r2SCAN+D3 run on Mg(OH)2·H2O (P1, no. 1) finished: density = 2.08 g/cm^3, signed distance to the hull of all other phases (positive above) = 35 meV per atom
r2SCAN+rVV10 run on V5O4F2 (P-3m1) finished: ΔH_f = -2.5 eV per atom
GGA-PBE run on cubic tripotassium antimonide (Fm-3m, no. 225) finished: mean atomic volume = 39 Å³/atom [experiment: volume = 38.29 Å³/atom (diffraction)]
r2SCAN+rVV10 run on cubic perovskite caesium calcium bromide finished: ΔH_f = -2.3 eV per atom
r2SCAN+D4 run on HgTe (P63/mmc) finished: mean atomic volume = 28 Å³/atom [experiment: HgTe (F-43m): volume = 33.70 Å³/atom (diffraction)]
r2SCAN meta-GGA run on Li2NiFeO4 (P21) finished: total magnetic moment per atom = 0.0 μB per atom
GGA-PBE run on Li6Rh2ZnGe (Amm2, no. 38) finished: density = 4.23 g/cm^3, signed distance to the hull of all other phases (positive above) = -11 meV per atom, energy of cohesion = 2.92 eV per atom, Fermi-level density of states = 0.28 per eV per atom
r2SCAN meta-GGA run on SiB4CO6 (F-43m, no. 216) finished: density = 3.35 g/cm^3, signed distance to the hull of all other phases (positive above) = 48 meV per atom, energy of cohesion = 6.65 eV per atom
GGA-PBE run on CuMnS2 (I-42d, no. 122) finished: density = 4.01 g/cm^3, signed distance to the hull of all other phases (positive above) = 64 meV per atom, energy of cohesion = 3.82 eV per atom, Fermi-level density of states = 0.45 per eV per atom
vdW-DF-cx run on La2GeI2 (P-3m1, no. 164) finished: mean atomic volume = 37 Å³/atom [experiment: volume = 37.29 Å³/atom (diffraction)]
r2SCAN meta-GGA run on KReO4 (Cmcm) finished: ΔH_f = -2.0 eV per atom [experiment: KReO4 (I41/a): formation enthalpy = -264.02 kcal/mol (298 K)]
r2SCAN meta-GGA run on LiBrF6 (Fm-3m) finished: modulus of rigidity = 16 GPa, E = 41 GPa
r2SCAN+rVV10 run on SrGeOS2 (P212121) finished: density = 3.54 g/cm^3, signed distance to the hull of all other phases (positive above) = -15 meV per atom, energy of cohesion = 4.75 eV per atom [experiment: SrGeOS2 (orthorhombic): density = 3.51 g/cm³ (calculated from X-ray cell)]
r2SCAN meta-GGA run on RbAuSe (Pmma, no. 51) finished: ΔH_f = -0.8 eV per atom
r2SCAN meta-GGA run on YNi4Au (F-43m, no. 216) finished: modulus of rigidity = 70.6 GPa, E = 185 GPa
r2SCAN meta-GGA run on TlYS2 (P-3m1) finished: total magnetic moment per atom = 0.0 μB per atom